Computed values

## Al2Ti2O7 [#15]
sX-LDA results
computed E_gap: 5.24 eV

## RbSeO2F [#11], +1.6% isotropic strain within the (001) plane
HSE03 results
computed E_gap: 4.95 eV

## FrKNaSb [P-3m1]
HSE06 results
computed E_gap: 0.69 eV

## Ag2CdGeSe3Te [#8]
PBEsol+D3 results
computed E_gap: 0.00 eV

## NbPt3S3Se5 [#156], +2.25% [0001] uniaxial strain
HSE06+D3(BJ) results
computed E_gap: 0.00 eV

## MgIr2Ga2 [#127], at p = 3 GPa
HSE06 results
computed E_gap: 0.00 eV

## Al2GaPAs2 [#44]
r²SCAN+D4 results
computed E_gap: 1.77 eV

## La4O3 [#139]
AM05 results
computed E_gap: 0.00 eV

## ZnGd3O [#166], using the MgGd3O cell parameters
r2SCAN results
computed E_gap: 0.00 eV

## C7H6N4S [#2], at p = 1 GPa
HSE06+D3(BJ) results
computed E_gap: 2.79 eV

## C6H8Cl6Cu2N4 [#2], -2.4% isotropic strain within the (001) plane
r²SCAN+D3(BJ) results
remark: not the ground state
computed E_gap: 0.83 eV

## MgZn2SSe2 [#156]
evGW0@r²SCAN results
computed E_gap: 0.89 eV

## C4H10N2O4 [#56], +2% isotropic strain within the (010) plane
HSE06+D3(BJ) results
computed E_gap: 7.00 eV

## NiPbH6 [#166], -1.2% isotropic strain within the (10-10) plane
PBEsol results
computed E_gap: 2.03 eV

## In5P2Sb3 [#71], under +1.12% shear between [100] and [001]
optB88-vdW results
computed E_gap: 0.00 eV

## Mg2Zn4Se5Te [#8]
evGW@r²SCAN results
computed E_gap: 2.79 eV

## SnBr2 [P42/mnm]
evGW0@PBEsol results
computed E_gap: 2.39 eV
lab value: SnBr2 (Pnma): band gap 3.5 eV (single crystal, 300 K, optical absorption)

## MnB2GeO6 [#148], alternating spin-up and spin-down (10-11) planes
HISS results
computed E_gap: 6.44 eV

## Rh8Au [I4/mmm], -3% biaxial strain in the (001) plane, other dimensions held
PBEsol results
computed E_gap: 0.00 eV

## W4Mn3 [#166]
HSE06 results
computed E_gap: 0.00 eV

## N [Immm]
DD-r²SCANH results
computed E_gap: 14.87 eV
lab value: N2 (Pa-3): optical gap 8.5 eV (film, 6 K, VUV absorption)

## magnesium metasilicate post-perovskite [#63]
LDA results
computed E_gap: 5.09 eV
lab value: MgSiO3 (enstatite, Pbca): band gap 8.8 eV (300 K, normal-incidence specular reflectance)

## Ti2PSb [#194], uniaxially strained by +2% along [11-20], zero transverse strain
HSE06 results
computed E_gap: 0.00 eV

## PdNS2F6 [#65]
HSE06+D3(BJ) results
computed E_gap: 0.00 eV